Calculations on ZnBeO2 (Pna21, #33) with r²SCAN yield a formation energy per atom of -2.28 eV per atom.

With HSE, we obtain for AlTa2O6 (Cmmm, #65) a calculated band gap Eg of 1.05 eV.

With r²SCAN, we obtain for Ti3NbAl2 (P-3m1) a formation energy per atom of -0.36 eV per atom.

With r²SCAN, we obtain for Cd2SnSiN4(120) surface (Pmn21, #31) a specific surface energy of 1.40 J m⁻².

Calculations on MgCd3Se4 (I-42m, #121) (temperature: 300) with r2SCAN+rVV10 yield a lattice thermal conductivity along the most conductive direction at 300 K (BTE, r2SCAN) of 4.46 W/mK, an isotopically pure average lattice thermal conductivity at 300 K (r2SCAN, BTE) of 4.46 W/mK, a fractional four-phonon contribution to the inverse lifetime of heat-carrying phonons at 300 K from Boltzmann transport theory at the r2SCAN level of 24.0 %, a MFP below which phonons contribute 50% of κ_lat at 300 K (r²SCAN, BTE) of 132.6 nm, a lattice thermal conductivity κa at 300 K from r2SCAN BTE calculations of 4.46 W/mK and a BTE-calculated b-direction phonon thermal conductivity κph at 300 K in r2SCAN of 4.46 W/mK.

Calculations on lithium calcium germanate (I-42m, #121) (temperature: 300) with Boltzmann equation in the hybrid HSE06 yield an average lattice thermal conductivity at 300 K from the Boltzmann transport equation (HSE06) of 6.35 W/mK, a lowest principal lattice thermal conductivity (LTC) at 300 K from an HSE06 phonon BTE calculation of 4.65 W/mK, a HSE06 Boltzmann-transport lattice thermal conductivity anisotropy (highest/lowest direction) at 300 K of 1.55, a HSE06 mean relative line width of the phonon modes at 300 K from the Peierls-Boltzmann equation of 2.32 % and a coherence (tunnelling) conductivity normalised to total κL at 300 K (HSE06 + BTE) of 6.13 %.

With r2SCAN+U, we obtain for Fe2Al2Sb2O9 (Pbam) a Λ50 (r2SCAN+U phonon BTE, 300 K) of 113.9 nm and a 4-phonon to total scattering rate ratio τ_4ph⁻¹/τ_tot⁻¹ for heat-carrying modes (phonon BTE, r2SCAN+U, 300 K) of 4.2 %.

Calculations on AgCdAlTe3 (I-42d, #122) with HSE yield a calculated smallest valence-to-conduction band separation at the same k-point of 1.79 eV.

With r2SCAN+rVV10, we obtain for CaIrSn2(112) surface (Cmcm, #63) a workfunction of 3.99 eV.

Calculations on ZrNbSi (Pnma, #62) with phonons alone in r2SCAN, at 300 K yield a conduction-electron mean free path at 300 K calculated with r2SCAN plus any correction for spin-orbit interaction of 5.7 nm and an intrinsic (phonon-limited) resistivity ρe-ph at T = 300 K (r²SCAN plus SOC correction, if any) of 37.88 uOhm cm.

With r²SCAN, we obtain for Ca3VO6 (Cmc21, #36) a volumetric mass density of 3.15 g/cm³, a decomposition energy (negative if stable) of 68 meV atom⁻¹ and an E_coh of 5.72 eV per atom.

With r²SCAN, we obtain for CaCe2ThN4 (Cmmm) a V/N of 16.8 Å^3/atom.

With r²SCAN, we obtain for LaYPd4 (F-43m, #216) (spin-orbit: if heavy) a r2SCAN electron-phonon resistivity at 300 K in the lowest-resistivity direction, including any SOC correction of 59.12 uOhm cm, a r2SCAN electrical resistivity anisotropy ratio (max/min, including any SOC correction) of 1.00, a r2SCAN Ziman electron-phonon resistivity at 77 K, SOC-corrected where applicable of 13.83 uOhm cm, a phonon-limited temperature coefficient of resistivity α (300 K) of 0.338 % per K, a Drude relaxation time at 300 K (r2SCAN, with any spin-orbit correction) of 9.9 fs and a ħω_p (r2SCAN, incl. any SOC correction) of 2.89 eV.

Calculations on YPt7Si2 (I4/mmm, #139) with the Boltzmann equation for a metal (r2SCAN, scaled by Ziman's formula, with PBEsol's spin-orbit correction) yield a r2SCAN Ziman electron-phonon resistivity at 77 K, SOC-corrected where applicable of 2.10 uOhm cm.

Calculations on Ba3InRu2O9 (P63/mmc) with r²SCAN yield a max. atomic moment of 1.37 μB, a Js of 0.00 T and an energy of the lowest non-ferromagnetic order relative to the ferromagnetic state of -10 meV per magnetic atom.

Calculations on Al2CS (P-3m1, #164) with r²SCAN yield a shear modulus of 28 GPa and a Young's modulus of 69 GPa.

With r2SCAN with independent particles and HSE06's gap, where absorption reaches 1 per μm, we obtain for CaAl2Si2-type BaMg2As2 (P-3m1) (remark: by direct transitions alone, 0.56 eV above the indirect gap) a threshold energy hν for an absorption coefficient of 1 per micron of 2.23 eV.

Calculations on zircon-type ZrSiO4 with r²SCAN yield a lattice thermal conductivity along the most conductive direction at 300 K (BTE, r2SCAN) of 24.16 W/mK.

Calculations on CuMg2GaS4 (Pmn21) with HSE yield a calculated band gap Eg of 3.04 eV.

With r²SCAN, we obtain for the (211) surface of TaRu3 (Pm-3m) a specific surface energy of 2.91 J m⁻².

Calculations on rock salt scandium bismuthide (Fm-3m, #225) with r2SCAN+rVV10, quasi-harmonic to first order yield a (∂P/∂T)_V at 300 K (r2SCAN) of 2.29 MPa/K, a Grüneisen γ (300 K, r²SCAN + dispersion correction) of 1.54 and a vdW-corrected r2SCAN CLTE at T = 300 K, averaged over the three axes of 11.8 ×10⁻⁶ K⁻¹.

With r²SCAN, we obtain for ZrMoGe (Pnma, #62) a formation energy per atom of -0.65 eV per atom.

With anisotropic Eliashberg theory in PBEsol, we obtain for Sc3GeN2 (P63/mmc, #194) a critical temperature within the anisotropic Migdal–Eliashberg formalism of 0.5 K.

With r2SCAN+rVV10, we obtain for CsV3O8 (P21/m) a volumetric mass density of 4.03 g/cm³, a decomposition energy (negative if stable) of -22 meV atom⁻¹ and an E_coh of 5.76 eV per atom.

With r²SCAN, we obtain for ZnBeTe2(110) surface (I-42d, #122) a valence band maximum below the vacuum level of 5.48 eV.

With Boltzmann equation in r2SCAN+rVV10, we obtain for Ba2VBr6 (P21/c, #14) (remark: without scattering by spins) a ratio of κL in the most conductive direction to that in the least conductive at 300 K (Boltzmann transport, r²SCAN) of 1.44, a lowest directional κL at 300 K (r2SCAN, phonon BTE) of 0.66 W/mK and a r²SCAN+rVV10 κl,avg at T = 300 K of 0.801 W/mK.

Calculations on Nb7Mo5 (P4/mmm, #123) with r²SCAN yield a formation energy per atom of -0.12 eV per atom.

Calculations on Ag2SiTe2S (Cmc21, #36) with r2SCAN+rVV10 yield a conduction-band density of states effective mass of 0.21 m_0, a DOS effective mass md* for holes of 1.35 m_0, a minimum energy separation to the next conduction band for states near the CBM of 0.38 eV, an effective electron mass mn* in the direction of lowest mass of 0.12 m_0, an electron effective mass in the heaviest direction of 0.32 m_0 and an energy separation between the CBM and the opposite-spin conduction band edge of 0.00 eV.

With Meep, on r2SCAN+U with the gap of HSE06, we obtain for HfV2O7 (Pa-3) a 365 nm extinction ratio as a wire-grid polarizer of 0.0 dB and a wire-grid transmission for the passed polarisation at 365 nm of 96 %.

Calculations on lithium iron phosphate (Pnma, #62) with r2SCAN+U yield a V/N of 10.4 Å^3/atom. Experiment gives it a volume of 10.41 Å³/atom (293 K, diffraction).

With Boltzmann equation in r2SCAN, we obtain for BiGaO3 (Pcca) a fractional contribution of intermode tunnelling to κph at T = 300 K from the phonon Boltzmann equation in r2SCAN of 15.58 %, a ratio of κL in the most conductive direction to that in the least conductive at 300 K (Boltzmann transport, r²SCAN) of 2.16, a lowest directional κL at 300 K (r2SCAN, phonon BTE) of 1.86 W/mK, a mean fractional phonon linewidth at T = 300 K from r²SCAN Boltzmann transport calculations of 2.81 % and an isotropic average of the lattice thermal conductivity tensor at 300 K (Boltzmann transport, r2SCAN meta-GGA) of 2.99 W/mK.

Calculations on Pd6Ag3Sb (C2/m, #12) with r²SCAN yield a V/N of 16.0 Å^3/atom.